Calculations on Zr4Cu4HgGe (space group Cmmm) with PBEsol yield a volume of 16.7 A^3/atom.

Calculations on AlTi₂Hf₂N₃ (space group P6₃/mmc, no. 194) (+2% isotropic strain within the (0001) plane) with r2SCAN yield a volume of 12.8 A^3/atom.

With MACE-MPA-0 (machine-learned potential), we obtain for AgCo₃Nb₂ (space group R-3m, no. 166) ([1-100] axis strained uniaxially by -0.5%) a volume of 14.1 A^3/atom.

With PBE, we obtain for GeScGaS₄ (space group I-4m2, no. 119) a volume of 20.0 A^3/atom.

Calculations on Cr₂CaB₂O₇ (space group R-3c, no. 167) with PBE+U yield a volume of 14.9 A^3/atom.

With PBEsol, we obtain for LiAgP2Te6 (space group C2) a volume of 27.8 A^3/atom.

With PET-OMat-S (machine-learned potential), we obtain for cubic TaYBa₂O₆ ([110] axis strained uniaxially by +1%) a volume of 15.6 A^3/atom.

With PBE, we obtain for InBiO₃ (space group Pnma, no. 62) a volume of 14.2 A^3/atom. Experimentally, it has a volume of 13.99 Å³/atom (diffraction).